Crystal	Symmetry	Case	Functional	Remark	Result	expt.
Ba$_2$CuN$_2$(100) slab	I4/mmm, No. 139	4.0 Å thick	PBEsol+DMFT	-	maximum PM-phase persistent d-shell moment 0.016 μ_B; highest instantaneous on-site magnetic moment of the d electrons 0.427 μ_B; effective mass enhancement 1.003	-
Hf$_2$CSb(11$\bar{2}$0) slab	P6$_3$/mmc, No. 194	6.8 Å thick	r2SCAN+SOC	-	average DOS within approximately ±0.2 eV of the Fermi level 0.441 states/eV per atom	-
PdSn$_4$	P4/nbm, No. 125	-	GGA-PBEsol	-	average volume per atom 23.5 Å3/atom	PdSn4 (Aea2): volume 23.55 Å³/atom (diffraction)
Ru4RhAl5	P4/mmm	(101) surface, 8.7 Å film	HSE	-	average DOS within approximately ±0.2 eV of the Fermi level 0.284 states/eV per atom	-
ordered Sn$_{0.25}$Si$_{0.75}$STe	P1, No. 1	-	HSE06+D3(BJ)	-	median energy of optical excitations 5.874 eV	-
HgB$_2$C$_8$N$_8$	P$\bar{3}$m1, No. 164	free-standing 2D crystal, layer count 1	DFT-LDA	-	calculated VBM–CBM gap 4.67 eV	-
FeCo$_4$Ni$_2$	R3m, No. 160	-	GGA-PBEsol	-	calculated VBM–CBM gap 0.00 eV	-
tetragonal HoFe2B2	I4/mmm	-	PBEsol+SOC	-	magnetization M 0.98 μ_B/atom	-
Zr$_2$Sn	Pnma, No. 62	-	mTASK	-	average DOS within approximately ±0.4 eV of the Fermi level 0.705 states/eV per atom	-
Co$_5$PdHfGe$_4$	Amm2, No. 38	-	PET-OMat-S (machine-learned potential)	-	average volume per atom 13.6 Å3/atom	-
SrMnSb$_2$	P4/nmm, No. 129	-	GGA-PBEsol	not the ground state	average DOS within approximately ±0.4 eV of the Fermi level 0.721 states/eV per atom; maximum spin magnetic moment on a single atom 3.404 μ_B	SrMnSb2 (orthorhombic Pnma): ordered moment 3.8 μB (for Mn, neutron diffraction)
NiCu$_3$	C2/m, No. 12	neutral O interstitial, 32-atom supercell	GGA-PBEsol	doubtful: the average over energy may be far from the value at the Fermi level itself, and can even change the other way	average DOS within approximately ±0.4 eV of the Fermi level 0.514 states/eV per atom	-
BaIr	P63/mmc	-	r²SCAN	-	formation energy -0.28 eV per atom	-
cadmium sulfide(010) slab	Pmmn, No. 59	6.4 Å thick	TASK	-	conduction band minimum below the vacuum level 3.08 eV	CdS (P63mc): electron affinity 4.5 eV (approximate value)
Ba$_2$CuZn(10$\bar{1}$0) slab	P6$_3$/mmc, No. 194	11.6 Å thick	HSE	doubtful: it includes the strain energy of another functional's geometry	surface energy γ 0.53 J/m²	-
V$_4$O$_3$F$_5$	Imm2, No. 44	-	HSE	doubtful: the cells may be in different spin or electronic states, so their differences needn't come from the stated change	calculated largest energy gap near the Fermi level 1.454 eV; calculated electronic gap between occupied and empty levels 1.454 eV; maximum spin magnetic moment on a single atom 1.957 μ_B	-
bismuth telluride	R3m, No. 160	free-standing 2D crystal, layer count 1	r2SCAN+D3(BJ)	-	ionisation energy 5.55 eV	Bi2Te3 (R-3m): ionisation energy 5.3 eV (photoemission threshold)
hP16-tungsten triboride	-	neutral W vacancy defect (site 2 of 2), B-rich limit, 48-atom supercell	AM05	doubtful: it includes the strain energy of another functional's geometry	ΔE$_f$ 4.18 eV	-
Rb2CaMgSb2	P-4m2	-	r2SCAN+D4	-	calculated largest energy gap near the Fermi level 1.678 eV; calculated electronic gap between occupied and empty levels 1.678 eV	-
RuIrS$_4$	P2$_1$/c, No. 14	-	optB88-vdW	-	average DOS within approximately ±0.4 eV of the Fermi level 0.521 states/eV per atom	-
Sc2Rh4ZnAgB	I4mm	-	DFT-LDA	-	average DOS within approximately ±0.4 eV of the Fermi level 0.247 states/eV per atom; formation energy referenced to the I4/mmm phases of Sc$_2$Rh$_4$Zn$_2$B and Sc$_2$Rh$_4$Ag$_2$B -8.883 meV per atom	-
RuRh4Al5	P4/mmm	(110) surface, 4.2 Å film	HSE	doubtful: it includes the strain energy of another functional's geometry	surface energy γ 2.41 J/m²	-
AgInZrTe3	P21/m	(010) surface, 4.1 Å film	r²SCAN	-	calculated VBM–CBM gap 1.32 eV	-
Ge$_9$C	-	(010)-oriented slab, with a thickness of about 8 Å	HSE	doubtful: this k-mesh is coarse for a metal	conduction band minimum below the vacuum level 4.43 eV	-
ZrPt$_5$As	P4/mmm, No. 123	neutral Pt antisite on the Zr site, 28-atom supercell	r²SCAN	-	average DOS within approximately ±0.4 eV of the Fermi level 0.411 states/eV per atom	-
MgAuP	P3m1, No. 156	-	HISS+SOC	-	calculated VBM–CBM gap 0.00 eV	-
Y$_2$Ni$_4$CuP$_3$	P$\bar{4}$m2, No. 115	neutral P vacancy defect (5-fold site), supercell size: 40 atoms, reference: pure elements	GGA-PBEsol	-	ΔE$_f$ 2.71 eV	-
Hf3Se	Cmcm	(110) surface, 10.1 Å film	HISS	-	work function 3.65 eV	-
Ca$_2$Pd$_3$Ga	R$\bar{3}$m, No. 166	Ta-for-Ca substitution, x_Ta = 6.25%	r2SCAN+SOC	-	average DOS within approximately ±0.4 eV of the Fermi level 0.437 states/eV per atom	-
Co$_2$Pt$_5$Ni$_5$	C2/m, No. 12	Ag-for-Pt substitution (next to 8 Ni and 4 Pt), 1 out of 15	GGA-PBEsol	-	substitution energy 0.74 eV	-
NbSe$_2$Br$_2$	C2/m, No. 12	free-standing 2D crystal, layer count 1	DFT-LDA	-	electron band mass 0.94 m0	-
lanthanum platinum borocarbide(100) slab	I4/mmm, No. 139	7.7 Å thick	GGA-PBEsol	-	average DOS within approximately ±0.2 eV of the Fermi level 0.471 states/eV per atom	-